Calculated properties

According to HISS, a (11-20)-oriented trigonal Eu2O2S surface (space group P-3m1) (7.7 Å thick) has a net magnetic moment of 2.40 μB/atom.
According to HSE12, a (100) surface slab of KNa2VO4 (slab thickness of about 14 Å, surface indexed in the ordered cell) has a theoretical band gap of 5.50 eV.
At the mBEEF level, a neutral vanadium-on-chromium antisite defect in orthorhombic V5Cr (space group Cmmm) (24-atom host supercell, Cr-rich regime) (remark: doubtful: it includes the strain energy of another functional's geometry) shows a formation energy of -0.16 eV.
At the HISS level, a ruthenium-on-antimony substitution (3-fold site) in monoclinic Sb2AsS2 (space group C2/m) (1/12 substitution) shows a theoretical gap between filled and empty levels of 0.773 eV, a net spin moment of the cell of 1 μB and a largest spin moment on one atom of 0.831 μB.
At the PET-OMat-S (machine-learned potential) level, Ni substituting for Pt in BaPtCu (space group P-6m2) (1 in 8) shows a substitution energy of 1.56 eV.
At the optB88-vdW level, a (10-10)-oriented trigonal Mg3Y2Au4 surface (space group P-3m1) (8.2 Å thick) (remark: doubtful: it includes the strain energy of another functional's geometry) shows a surface energy of 1.29 J/m2.
According to r2SCAN, a (010)-oriented monoclinic Sc6PAs5 surface (space group C2/m) (17.1 Å thick) has a density of states within about 0.2 eV of the Fermi level of 0.167 states/eV per atom.
At the HSE06 level, Mn2FeCoC4 (space group C2) (remark: doubtful) shows a volume of 10.3 Å³/atom.
At the r²SCAN+rVV10 level, an ultrathin sheet of rhombohedral MnPdTe2 (space group R3m) (1-layer slab) shows a cleavage energy of 0.43 J/m2.
At the PBEsol level, a (100)-oriented orthorhombic TiPdAu2 surface (space group Pmmn) (4.7 Å thick) shows a work function of 4.99 eV.
According to HSE06, an oxygen-on-nitrogen substitution (site 2 of 3) in triclinic Ga6Al2N3As5 (space group P1) (1/6 substitution) (remark: doubtful: it includes the strain energy of another functional's geometry) has a substitution energy of -2.18 eV.
At the r2SCAN level, a (10-10) surface slab of Sr2Zn6Ga3 (≈13-Å-thick layer with the outermost Ga substituted by Al, indices in the ordered crystal's lattice basis) shows a density of states within about 0.2 eV of the Fermi level of 0.404 states/eV per atom.
At the r2SCAN level, ScPd6Pb2 (space group P-62m) shows a density of 11.47 g/cm³, a mean distance to the nearest neighbour of 2.698 Å, a lattice constant a of 7.629 Å, a lattice constant c of 3.154 Å and a mean distance from Pb to its 11 nearest neighbours of 2.923 Å.
At the LDA level, a (11-20)-oriented trigonal LaScNi2Ga2 surface (space group P-3m1) (8.5 Å thick) (remark: doubtful: it includes the strain energy of another functional's geometry) shows a surface energy of 1.59 J/m2.
At the SG4 level, a neutral gold-on-palladium antisite defect (site 3 of 3) in monoclinic Pd5Au (space group C2/m) (calculated in a cell of 36 atoms) shows a density of states within about 0.4 eV of the Fermi level of 1.555 states/eV per atom.
At the HSE06 level, orthorhombic Mg2GeO4 (space group Pbam) shows a theoretical smallest direct gap of 5.410 eV. As measured, Mg2GeO4 (spinel, Fd-3m) has an optical gap of 5.1 eV (film, spectroscopic ellipsometry).
At the r2SCAN level, a neutral oxygen interstitial defect in trigonal PtTiNb2S8 (space group P3m1) (36-atom cell, chemical potentials of the pure elements) (remark: doubtful: it includes the strain energy of another functional's geometry) shows a formation energy of -0.20 eV.
According to HISS, monoclinic SrCa2Cu9 (space group C2/m) has a theoretical band gap of 0.00 eV.
According to HSE12s, a (010)-oriented monoclinic Sr6SeTe5 surface (space group C2/m) (6.9 Å thick) (remark: doubtful: it includes the strain energy of another functional's geometry) has a surface energy of 0.64 J/m2.
According to BEEF-vdW, a (010)-oriented monoclinic Cd2ZnS2Te surface (space group Cm) (6.2 Å thick) (remark: doubtful: it includes the strain energy of another functional's geometry) has a surface energy of 0.32 J/m2.
According to r2SCAN, monoclinic SnBi2As (space group C2/m) has a volume of 29.1 Å³/atom.
At the PET-MAD-S 1.6 (machine-learned potential) level, a silicon-on-gallium substitution in tetragonal Ga4As3Sb (space group I-42m) (1/20 substitution) shows a substitution energy of 0.89 eV.
At the BEEF-vdW level, a (101)-oriented tetragonal RhAuIn4 surface (space group P4/mmm) (3.7 Å thick) shows a work function of 4.09 eV.
At the SCAN level, a (010)-oriented monoclinic SrTiO3 surface (space group P21/m) (7.7 Å thick) shows an electron affinity of 1.22 eV. As measured, SrTiO3 (perovskite, Pm-3m) has an electron affinity of 4.1 eV (single crystal).